First-principles data

Calculations on Mo₃WSe₃Te₅ (space group Pm, #6) (+3% biaxial strain parallel to (001)) with LDA yield a density of states within about 0.4 eV of the Fermi level of 0.372 states/eV per atom.

Calculations on VTi₃Si₃Ge (space group Pm, #6) ((010) in-plane biaxial strain of +2%, no out-of-plane cell relaxation) with GGA-PBEsol yield a mean distance to the nearest neighbour of 2.573 Å, a shortest distance from V to its first shell of neighbours of 2.493 Å and a longest distance from V to its first shell of neighbours of 3.233 Å.

With PBE+D3(BJ), we obtain for 2H-SnS2 (space group P-3m1) (+1% biaxial strain in the (0001) plane) a volume of 23 Å³ per atom.

With rev-vdW-DF2, we obtain for Zn₃SeTe₂ (space group P3m1, #156) a hole mass (harmonic mean over directions) of 0.203 m_e.

With WC, we obtain for NiPtFe (space group Imm2, #44) a net moment of 1.2 μB per atom.

Calculations on Ruddlesden-Popper Sr2SnO4 (space group I4/mmm) (-1% biaxial strain in the (001) plane) with GGA-PBEsol yield a mean electron mass of 0.35 electron masses.

Calculations on TaPtTe4 (space group P2/m) with PBE+D3(BJ) yield a volume of 26 Å³ per atom.

Calculations on ordered SrTe₀.₇₅Se₀.₂₅ (space group Pm-3m, #221) with GGA-PBEsol yield a volume of 35 Å³ per atom.

Calculations on Zr₂SrBaO₆ (space group Cmcm, #63) (-0.8% biaxial strain parallel to (001)) with r²SCAN yield a mean electron mass of 0.59 electron masses.

With GGA-PBE, we obtain for Nb₅VN₆ (space group P-6m2, #187) an energy of formation of -1.1 eV per atom.

Calculations on Al₈ZrCa (space group C2/m, #12) with PET-OMat-S (machine-learned potential) (remark: without LO-TO splitting) yield a top optical phonon of 335 cm⁻¹.

Calculations on ordered InP₀.₅As₀.₅ (space group P3m1, #156) with GFN1-xTB (tight binding) yield an elastic constant C44 of 14.91 GPa, a Poisson's ratio (Hill average) of 0.359, a Vickers hardness (empirical estimate) of 2.840 GPa, a longitudinal speed of sound in a polycrystal of 4.093 km/s, a transverse speed of sound in a polycrystal of 1.918 km/s and an elastic Debye temperature of 213.6 K.

Calculations on VTiBa₂S₆ (space group P-3m1, #164) (-2% biaxial strain parallel to (0001)) with SevenNet-0 (machine-learned potential) yield a volume of 22 Å³ per atom.

Calculations on chromium(III) telluride (space group P-31c, #163) (+1% biaxial strain parallel to (0001)) with GGA-PBEsol yield a spin polarisation near the Fermi level of 56.65 %, a largest spin moment on one atom of 3.067 μB, an energy relative to the unstrained cell of 1.312 meV/atom and a mean in-plane stress, positive in tension of 0.900 GPa. Experimentally, unstrained Cr2Te3 (P-31c) has an ordered moment of 2.1 μB (for Cr, neutron diffraction).

With PET-OMat-S (machine-learned potential), we obtain for TaSi₅C₅Sn (space group P3m1, #156) a volume of 13 Å³ per atom.

With GGA-PBE, we obtain for ZrHfCd₂O₆ (space group P4/mmm, #123) (remark: doubtful: it includes the strain energy of another functional's geometry) an energy of formation of -2.3 eV per atom.

With GGA-PBEsol, we obtain for PbFCl-type SrFBr ([110] axis strained uniaxially by -3%) a mean electron mass of 0.33 electron masses.

With GGA-PBE, we obtain for Ge₂BiSb₃Te₈ (space group C222, #21) a calculated band gap of 0.0 eV.

Calculations on ZnHg₃CdMgTe₆ (space group P1, #1) ([010] axis strained uniaxially by +2.4%) with PET-OMAD-S (machine-learned potential) yield an energy relative to the unstrained cell of 2.188 meV/atom and a uniaxial stress, positive in tension of 0.907 GPa.

Calculations on Al₂CuPd (space group P-3m1, #164) with PET-OMAD-S (machine-learned potential) (remark: without LO-TO splitting) yield a top optical phonon of 273 cm⁻¹.

With GGA-PBE, we obtain for Nb₂Se₃ (space group P2₁/m, #11) ([100] axis strained uniaxially by +1.2%) a volume of 21 Å³ per atom. Measurements on unstrained Nb2Se3 (P21/m) find a volume of 20.02 Å³/atom (diffraction).

With AM05, we obtain for brannerite-type CdV2O6 (space group C2/m) a volume of 12 Å³ per atom. In experiments on it, the volume is 12.01 Å³/atom (diffraction).

With LDA, we obtain for ordered Ga₀.₅Al₀.₅P (space group P3m1, #156) a bulk modulus of 89 GPa.

Calculations on RuTaSe₄ (space group P2₁/c, #14) with MACE-MPA-0 (machine-learned potential) yield a bulk modulus of 135 GPa.